DFT results

According to GGA-PBEsol, Sr2CuN2 (I4/mmm) has an intrinsic resistivity at 300 K of 36 μΩ-cm.

According to SCAN+rVV10, vanadium dioxide (Fm3̄m, no. 225) has a magnetic moment of 0.3 μB per atom.

According to OFR2, Hg₃Mg₃Se₂S₄ (Cm, no. 8) has an orientationally averaged effective hole mass (harmonic average) of 0.377 m0.

According to r2SCAN+D3(BJ), Pt₂NbTaS₆Se₂ (Cm, no. 8) has a minimum optical phonon frequency ω_min at the Γ point (imaginary modes negative) of 16.50 cm^-1.

According to TASK, orthorhombic NiLi₂O₂ has a theoretical lowest direct band-gap energy E_dir of 1.641 eV.

At the GGA-PBEsol level, AlGa₃P₂Sb₂ (Cmm2, no. 35) (+4.5% uniaxial strain along [001]) (remark: without LO-TO splitting) shows a highest optical phonon frequency at Γ of 378 cm^-1.

According to r²SCAN, yttrium sesquisulfide (P3̄m1, no. 164) has a volume per atom of 24 Å³/atom. Experiment gives Y2S3 (P21/m) a volume of 23.57 Å³/atom (293 K, diffraction).

At the GGA-PBEsol level, ZrCu2Sn (Fm-3m) shows a ΔEf of -0.2 eV per atom.

According to PET-OMat-S (machine-learned potential), Sn₃HfS₆Se₂ (C2/m, no. 12) has a minimum optical phonon frequency ω_min at the Γ point (imaginary modes negative) of 36.63 cm^-1.

At the HSE level, GeSi5C2 (Pmm2) (+3.6% uniaxial strain along [100]) (remark: without LO-TO splitting) shows a highest optical phonon frequency at Γ of 671 cm^-1.

According to GGA-PBEsol, Ni2Cl5F3 (Cm) (remark: not the ground state) has a volume per atom of 21 Å³/atom.

At the PBEsol+DMFT level, Sr2FeCuO6 (R-3) (on the lattice of Sr2FeAuO6) shows a largest lasting magnetic moment of any d shell in the paramagnetic regime of 3.137 Bohr magnetons and a highest instantaneous on-site magnetic moment of the d electrons of 3.372 Bohr magnetons.

According to DFT-LDA, AuNaTe (F4̄3m, no. 216) has a bulk modulus B0 of 59 GPa.

According to M06-SX, Ga₅P₄Sb (Imm2, no. 44) has a theoretical lowest direct band-gap energy E_dir of 1.452 eV.

According to OFR2, AlTaO4 (F-43m) (on the lattice of GaTaO4) has a theoretical bandgap energy of 4.9 eV.

At the GGA-PBEsol level, ZnK₄P₂ (R3̄m, no. 166) shows a theoretical bandgap energy of 1.0 eV.

At the GGA-PBEsol level, Zn5S4Te (P3m1) shows a minimum optical phonon frequency ω_min at the Γ point (imaginary modes negative) of 22.53 cm^-1.

According to PET-OMAD-S (machine-learned potential), ZrY₂As₃ (I4/mmm, no. 139) (remark: without LO-TO splitting) has a highest optical phonon frequency at Γ of 229 cm^-1.

According to HSE, VZrO₄ (Pc, no. 7) has a volume per atom of 11 Å³/atom.

At the TPSS level, Sr2IrNiO6 (Fm-3m) shows a magnetic moment of 0.5 μB per atom.

At the r²SCAN level, Al₂Na₆AsP₃ (Cm, no. 8) (remark: doubtful) shows an orientationally averaged effective hole mass (harmonic average) of 1.572 m0.

According to TM, InCaSeS (R3m, no. 160) has a volume per atom of 24 Å³/atom.

At the r²SCAN level, Sr2Ca2Bi2S (I4/mmm) (-1.5% uniaxial strain along [001]) shows a minimum optical phonon frequency ω_min at the Γ point (imaginary modes negative) of 47.16 cm^-1.

At the HSE03 level, InZr₂N (R3̄m, no. 166) shows a volume per atom of 17 Å³/atom.